Simulation summary

r2SCAN+rVV10 run on C₃H₁₀NO₅P [P2₁/c] finished: volume = 9 A^3/atom [measured: volume = 9.46 Å³/atom (293 K, diffraction)]
r2SCAN+rVV10 run on K₃LaU₂Te₆ [C2/m] finished: E_f = -1.4 eV per atom
r2SCAN+rVV10 run on Ba₂TiS₄ [P2₁/m] finished: Bader partial charge averaged over Ba sites = 1.51 e, Bader partial charge averaged over Ti sites = 1.76 e, Bader partial charge averaged over S sites = -1.19 e
r²SCAN run on HgAl₄O₇ [C2/c] finished: E_f = -2.8 eV per atom